Simulation summary

With r2SCAN+rVV10, we obtain for V2Sn3S2Se8 (P3m1) (on the lattice of Ta2Sn3S2Se8) a magnetic moment of 0.14 μB/atom. Calculations on Cr1 Ni2 O8 Zn5 (P4/mmm) with DFT-PBEsol yield a magnetic moment of 0.41 μB/atom. With HSE12, we obtain for silver hexachlororhenate (Fm-3m) a magnetic moment of 0.33 μB/atom. With hybrid DFT (HSE06), we obtain for Al1 Cu2 O4 V1 (P-3m1) a magnetic moment of 0.25 μB/atom. Calculations on YFeCd5 (P4/mmm) (-1.6% biaxial strain in the (110) plane) with hybrid DFT (HSE06) (remark: not the ground state) yield a magnetic moment of 0.00 μB/atom. With DFT (r2SCAN), we obtain for Ba2RuCdO6 (Fm-3m) (on the lattice of Ba2RuZnO6) a magnetic moment of 0.20 μB/atom. With DFT (r2SCAN), we obtain for Cr1 Cu2 Na2 Te4 (C2/m) a magnetic moment of 0.32 μB/atom. Calculations on dichromium phosphide (Pnma) with DFT-PBEsol yield a magnetic moment of 0.32 μB/atom. Calculations on Mn1 Ni3 Pt2 (Pmmm) (external pressure of 12 GPa) with DFT (r2SCAN) yield a magnetic moment of 1.06 μB/atom. With DFT (LDA), we obtain for manganese aluminum (Pm-3m) (uniaxially strained by +0.75% along [111]) a magnetic moment of 0.88 μB/atom. Calculations on Al1 Fe6 Si1 (P4/mmm) with PBEsol+SOC yield a magnetic moment of 1.66 μB/atom. Experimentally, Fe3Al0.5Si0.5 (alloy, Fm-3m) has a saturation moment per atom of 1.18 μB (spontaneous magnetisation at 300 K, vibrating sample magnetometer). Calculations on Ru3 Si1 (Fm-3m) with PBEsol+SOC yield a magnetic moment of 0.38 μB/atom. With DFT-PBEsol, we obtain for lanthanum orthoferrite (Pm-3m) (lattice parameters set to LaAlO3 values) a magnetic moment of 0.51 μB/atom. As measured, unstrained LaFeO3 (orthorhombic perovskite, Pnma) has a saturation moment per atom of 0.0088 μB (single crystal, in a saturating field, weak ferromagnetic moment of canted antiferromagnet). With DFT-PBEsol, we obtain for vanadium dioxide (Cmcm) (under biaxial strain of +2.25% in the (001) plane, other dimensions fixed) a magnetic moment of 0.33 μB/atom. Calculations on Ag2 Co2 Ir3 (Cm) with HISS yield a magnetic moment of 0.87 μB/atom. With mTASK, we obtain for L12-ordered CoPt3 a magnetic moment of 0.78 μB/atom. In the lab, it shows a saturation moment per atom of 0.61 μB.